Simulation summary

B3LYP gives Ca2NI (P63/mmc, No. 194) (biaxially strained by +3% in the (10-10) plane) a computed band gap of 3.63 eV.
PBEsol predicts that WAl3 (Pm-3m) has a computed band gap of 0.00 eV.
HSE06+D3(BJ) gives Zn6Te5S (Cm, No. 8) a computed band gap of 1.58 eV.
BLYP gives NiCo3 (Pmmm) a computed band gap of 0.00 eV.
r2SCAN gives LaNiBi (F-43m) a computed band gap of 0.50 eV.
GW (G0W0@HSE06) predicts that KLi2F3 (Immm) (-0.8% biaxial strain in the (010) plane) has a computed band gap of 11.88 eV.
PBEsol gives titanium orthosilicate (TiSiO4) (F-43m, No. 216) a computed band gap of 4.13 eV.
HISS predicts that LaCu4Pd (F-43m, No. 216) has a computed band gap of 0.00 eV.
HSE06 predicts that CdHg4Se2Te3 (R3m) has a computed band gap of 0.00 eV.
r²SCAN+rVV10 predicts that Cd2HfO4 (C2/m, No. 12) has a computed band gap of 2.31 eV.
MS2 gives MgZn2Sb2 (P-3m1) a computed band gap of 0.00 eV.
PBEsol predicts that molybdenum tribromide (MoBr3) (R-3c, No. 167) (remark: not the ground state; doubtful: two programs disagree under PBEsol) has a computed band gap of 0.14 eV.
HSE06 gives SnGe2N4 (Imma) (+1.5% biaxial strain in the (010) plane, other dimensions held) a computed band gap of 1.82 eV.
HSE06 gives Cs2NaFeCl6 double perovskite (Fm-3m) (+1.5% shear strain between [001] and [110]) a computed band gap of 3.11 eV. In experiments on unstrained Cs2NaFeCl6 (cubic ordered double perovskite, Fm-3m), the band gap is 2.48 eV (single crystal, 90 K, optical absorption).
PBEsol predicts that YHf2TaO8 (I-4m2) (on the lattice of YGe2TaO8) has a computed band gap of 3.44 eV.
PBEsol predicts that TiAu2 (P4/nmm) has a computed band gap of 0.00 eV.
HSE06 predicts that Fr2Li3I2Br3 (C2/m) has a computed band gap of 4.99 eV.
PBEsol predicts that Ba2CrNbSO5 (I4mm) (remark: not the ground state) has a computed band gap of 0.68 eV.
LDA predicts that ScMnFe2Co2 (Imm2, No. 44) has a computed band gap of 0.00 eV.
SCAN+rVV10 predicts that Mn6InGaC2 (Fm-3m) has a computed band gap of 0.00 eV.
HSE06 gives MoPd2 (Immm, No. 71) a computed band gap of 0.00 eV.
PBEsol gives TlAlO2 (P63/mmc, No. 194) a computed band gap of 0.00 eV.
HSE06 predicts that Ta2Nb2W4BC3 (Cm, No. 8) has a computed band gap of 0.00 eV.
HSE06 gives Pd3CuGa2 (P4/mmm, No. 123) a computed band gap of 0.00 eV.
HSE06 gives Ca2OPo (P4/nmm) a computed band gap of 2.53 eV.
LAK gives Sb4SSeTe4 (Pm, No. 6) a computed band gap of 0.51 eV.
vdW-DF3-opt1 gives Pd5CdSe (P4/mmm, No. 123) a computed band gap of 0.00 eV.
HSE06 predicts that chalcopyrite copper gallium telluride has a computed band gap of 1.32 eV. Experimentally, CuGaTe2 (I-42d) has a band gap of 1.23 eV (chalcopyrite).
HSE06 gives AlSnTe3 (P-31m, No. 162) (lattice fixed to that of AlGeTe3) a computed band gap of 0.92 eV.
B1WC predicts that Sn2SSeTe2 (C2, No. 5) has a computed band gap of 1.02 eV.
HSE06+D3(BJ) predicts that K2ThI6 (P-31m, No. 162) has a computed band gap of 4.13 eV.
PBEsol predicts that 27R-silicon carbide (R3m, No. 160) (uniaxial strain ε = +1% along [0001]) has a computed band gap of 1.87 eV. When unstrained SiC (6H, P63mc) is measured, the band gap is 3.02 eV (0 K, indirect).